First-principles data

Compound  Symmetry  measured  Theory  Result
Ru3Ir  Pmm2  -  r²SCAN  unscreened Drude plasma frequency ħω_p 8.30 eV; unscreened plasma energy (minimum over polarisation directions) 8.04 eV; lowest plasmon energy ħω_pl 10.61 eV; solar absorptance of an opaque sample 28 %; visible transmittance T_vis at a film thickness of 10 nm 6 %; spectral width of the hyperbolic regime 0.00 eV
RhPuF6  No. 148  -  HSE06  calculated minimum direct energy gap 2.54 eV
ReSbOF10  No. 65  ReSbOF10 (P2): volume 15.71 Å³/atom (diffraction)  r2SCAN+rVV10  volume 14.9 A^3/atom
BaAl2S4  No. 125  -  r2SCAN+rVV10  elastic constant C11 63.3 GPa; elastic constant C12 19.1 GPa; elastic constant C13 19.5 GPa; elastic constant C33 112 GPa; elastic constant C44 20.4 GPa; elastic constant C66 15.2 GPa
Rb2GeTeS2  No. 12  -  r2SCAN+rVV10  average QTAIM charge of Rb 0.82 e; average QTAIM charge of Ge 1.13 e; average QTAIM charge of Te -0.74 e; average QTAIM charge of S -1.01 e
Sr2CaPd2Pt7  No. 166  -  r²SCAN  ε_2^inter(0.5 eV) 67; ε_2^inter(0.75 eV) 51; ε_2^inter(1 eV) 47; ε_2^inter(1.25 eV) 30; ε_2^inter(1.5 eV) 36; ε_2^inter(2 eV) 21
C8H12CuN6O4  P-1  -  r2SCAN+rVV10  electron band mass 27.00 m₀
TlAgCo2Br6  C2/c  -  r2SCAN+U+rVV10  d_NN(Co–Br) 2.38 Å; d_NN(Ag–Br) 2.80 Å; d_NN(Tl–Br) 3.25 Å